DFT results

TiRhAl5 (space group P4/mmm) by r²SCAN => bulk elastic modulus 124 GPa
CsWN2 (space group Fd-3m) by r²SCAN => shear modulus 29 GPa, Young's modulus (Y) 81 GPa
FeAl2O4 (space group Fd-3m), (331) surface by r²SCAN (remark: may be polar) => surface energy per unit area 1.81 J m⁻²
PdTlAs (001) (space group C2/m) by r²SCAN => work function 3.36 eV
HfTaSe (space group P4/nmm) by r²SCAN+D4 => mean atomic volume 20.2 Å^3/atom
Ca4Hg3Sb (space group I4/mmm) by r²SCAN => mean atomic volume 27.1 Å^3/atom
Sc4SbTe3 (space group P63/mmc) by r²SCAN+rVV10 => bulk elastic modulus 71 GPa
ZrMoN2 (space group R-3m) by r²SCAN => mean atomic volume 11.0 Å^3/atom
CuGeAsTe (space group R3m) by r²SCAN+rVV10 => shear modulus 21 GPa, Young's modulus (Y) 57 GPa
FeCo4 (space group I4/m) by r²SCAN => E_form of the lowest-energy stoichiometric antisite pair 0.11 eV
MgPd6Sb (space group Fm-3m) by r²SCAN => shear modulus 46 GPa, Young's modulus (Y) 126 GPa
cadmium pyroniobate (space group Fd-3m) by r²SCAN => mean atomic volume 12.7 Å^3/atom [experiment: volume 12.67 Å³/atom (diffraction)]
SrMg2Bi2 (space group P-3m1) by HSE => calculated smallest direct gap 1.07 eV, calculated fundamental gap including spin–orbit effects 0.42 eV, density 5.74 g/cm³, ΔE vs. competing phases -104 meV/atom
Zn2WO4 (space group C2/c), Rh on W's site by r²SCAN, against HSE06's band edges => defect-related photoluminescence (PL) peak energy 0.37 eV, defect capture barrier Eb (classical) 0.09 eV
Re3Co (20-21) (space group P63/mmc) by r²SCAN => work function 5.07 eV
InGa3O6 (space group Cm) by r²SCAN => density 5.97 g/cm³, ΔE vs. competing phases 96 meV/atom, crystal binding energy relative to isolated atoms 4.73 eV/atom